First-principles data

PBEsol gives NaPSeTe (P3m1, #156) a crystallographic density Dx of 3.495 g cm⁻³, a mean nearest-neighbor separation of 2.565 Å, an a-axis lattice constant of 4.451 Å, a lattice constant c of 7.215 Å and a mean distance d_avg of the 4 nearest atoms from the P site of 2.556 Å.
PBE gives BeY2As2Te (P-6m2, #187) a directionally averaged hole effective mass (harmonic mean) of 0.304 m_e.
PBEsol gives 3C-SiC (F-43m) (+1.5% biaxial strain in the (001) plane) a lowest zone-center optical phonon frequency (negative if imaginary) of 766.4 cm-1, a mean clamped-ion dielectric constant of 7.132, a n∞ (orientational average) of 2.671 and a birefringence Δn (ne − no) of -0.021. Experiment gives unstrained SiC (3C, F-43m) an electronic permittivity of 6.52 (index squared extrapolated to zero photon energy, refractive index extrapolation). Experiment gives unstrained SiC (phase not stated) a size of the birefringence of 0.043 (single crystal, at 589 nm). Experiment gives unstrained SiC (zincblende, F-43m) a refractive index of 2.6.
HSE06 gives TaMo3S5Se3 (P3m1, #156) (remark: doubtful) a net spin moment of 0.0 Bohr magnetons per atom.
PBEsol gives LaZn2 (Imma, #74) a formation enthalpy of -0.4 eV per atom. In experiments on it, the formation enthalpy is -101.1 kJ/mol, or -0.3493 eV/atom (powder, 298 K, solution calorimetry in liquid tin).
LDA predicts that SnGe7 (Pmm2, #25) has a DOS within ~0.2 eV of EF of 0.018 states/eV per atom.
PBEsol+D3 predicts that HgAlGaSe4 (I-4, #82) has a directionally averaged hole effective mass (harmonic mean) of 0.290 m_e.
PBE predicts that half-Heusler HfPtGe (F-43m, #216) has an atomic volume of 20 Å³ per atom.
PET-OMat-S (machine-learned potential) gives IrNiGeSi (Pm) (remark: without LO-TO splitting) a highest Γ-point phonon frequency of 412 cm-1.
PBEsol gives Sn2SiGeO8 (P1, #1) (+0.8% biaxial strain in the (010) plane) an a-axis lattice constant of 5.269 Å, a cell parameter along the b axis of 5.236 Å, a lattice constant c of 9.220 Å, a crystallographic density Dx of 3.526 g cm⁻³, a mean nearest-neighbor separation of 1.783 Å and a shortest bond length from Ge to its first coordination sphere of 1.747 Å.
r²SCAN gives ScBP2 (P-3m1) (at 7.5 GPa) a computed band gap of 0.0 eV.
PBE gives cadmium telluride (P6_422, #181) (-2% uniaxial strain along [0001]) a strain energy Es of 1.323 meV per atom and a σ (uniaxial, tension positive) of -0.643 GPa.
PET-MAD-S 1.6 (machine-learned potential) predicts that Cu2ZnSnS3Se (P1, #1) (+2.4% uniaxial strain along [010]) has a strain energy Es of 1.639 meV per atom and a σ (uniaxial, tension positive) of 1.111 GPa.
PBE predicts that KBiZr2O6 (C2/m, #12) has a bulk modulus K of 76 GPa.
rVV10 predicts that Co4GeSi (Pmc2_1, #26) (spins ferromagnetic) has a DOS within ~0.4 eV of EF of 1.041 states/eV per atom, an electron spin polarization in an energy window around EF of -7.05 % and a maximum atom-resolved spin moment of 0.468 Bohr magnetons.
PBEsol predicts that Cu3Au-type ScPt3 has an atomic volume of 15 Å³ per atom. As measured, ScPt3 (Pm-3m) has a volume of 15.45 Å³/atom (diffraction).